DFT results

Within r2SCAN, hexagonal Lu2N (P-6m2) is found to have an average volume per atom of 18 A^3/atom.

hexagonal Al7Zn2Th6CsSi7As2 (P-6m2) (nonmagnetic calculation) was studied in r2SCAN, where its average volume per atom equals 22 A^3/atom.

rhombohedral MoTiC2 (R-3m) was studied in r2SCAN, where its average volume per atom equals 10 A^3/atom.

La2BeSiO2 (P63/mmc) was studied in r2SCAN, where its average volume per atom equals 18 A^3/atom.

Within r2SCAN, cubic Ni3TeO6 (Ia-3) is found to have an average volume per atom of 11 A^3/atom. Measurements on Ni3TeO6 (R3) find a volume of 10.37 Å³/atom (292 K, diffraction).

Within r2SCANh, monoclinic RuTiGa14Bi8O36 (P2) is found to have an average volume per atom of 13 A^3/atom.

rhombohedral BiCeOS2 (R-3m) was studied in r2SCAN+rVV10, where its average volume per atom equals 23 A^3/atom.

La24V7O45(BO3) (P1) was studied in HSE06, where its average volume per atom equals 16 A^3/atom.

monoclinic VNi4Mg13O18 (C2) was studied in r2SCAN+U, where its average volume per atom equals 9 A^3/atom.

tetragonal ZnCdTe2 (P-4m2) was studied in r2SCAN+rVV10, where its average volume per atom equals 31 A^3/atom.

tetragonal GaCo16Nb16Ge15 (P-42m) was studied in PBEsol, where its average volume per atom equals 15 A^3/atom.

Within r2SCAN0, trigonal Li2YBH4S2 (P3) is found to have an average volume per atom of 13 A^3/atom.

monoclinic Ba24LiSb6I29 (Cm) was studied in r2SCAN, where its average volume per atom equals 52 A^3/atom.

Within PBEsol, orthorhombic Zr4BN (Imma) is found to have an average volume per atom of 17 A^3/atom.

Within r2SCAN, Na3NiHfV3O12 (Ia-3) is found to have an average volume per atom of 12 A^3/atom.

trigonal In2Ta5C4 (P-3m1) (nonmagnetic calculation) was studied in r2SCAN, where its average volume per atom equals 14 A^3/atom.

Within r2SCAN, tetragonal Sn2GeO4 (P4_2/mbc) is found to have an average volume per atom of 15 A^3/atom.

Within r2SCAN, spinel Co3S4 is found to have an average volume per atom of 15 A^3/atom. In experiments on Co3S4 (Fd-3m), the volume is 14.84 Å³/atom (diffraction).

Within r2SCAN, CuBe (Pm-3m) is found to have an average volume per atom of 10 A^3/atom. Experiment gives it a volume of 9.82 Å³/atom (diffraction).

Within r2SCAN+rVV10, cubic Cd7MgTe8 (F-43m) is found to have an average volume per atom of 34 A^3/atom.

Within r2SCANh, triclinic WTe3O12 (P-1) is found to have an average volume per atom of 12 A^3/atom.

Within r2SCAN, CsLiB2C14 (P2/m) is found to have an average volume per atom of 12 A^3/atom.

Within r2SCAN, tetragonal Pt4Os2Ni2Co (I4/mmm) is found to have an average volume per atom of 14 A^3/atom.

monoclinic Bi6Cs2O3S6Cl2 (C2/m) was studied in r2SCAN, where its average volume per atom equals 25 A^3/atom.

Ge2TeSe (R3m) was studied in r2SCAN, where its average volume per atom equals 28 A^3/atom.

Within r2SCAN+D4, tetragonal BiOI is found to have an average volume per atom of 25 A^3/atom. As measured, it has a volume of 24.16 Å³/atom (diffraction).

triclinic Zr31CrO15N33 (P1) was studied in r2SCAN, where its average volume per atom equals 13 A^3/atom.

Within r2SCAN, monoclinic AuZn2O3 (P2/m) is found to have an average volume per atom of 13 A^3/atom.

Within r2SCAN, tetragonal Al2TiSi (P4_2/mmc) is found to have an average volume per atom of 15 A^3/atom.

BiZn6InSn4O6 (Pm) was studied in r2SCAN+rVV10, where its average volume per atom equals 17 A^3/atom.

rhombohedral Fe3V3Si2 (R-3m) was studied in r2SCAN, where its average volume per atom equals 12 A^3/atom.

Within HSE06, tetragonal Ta2IrAlO8 (P-42_1m) is found to have an average volume per atom of 11 A^3/atom.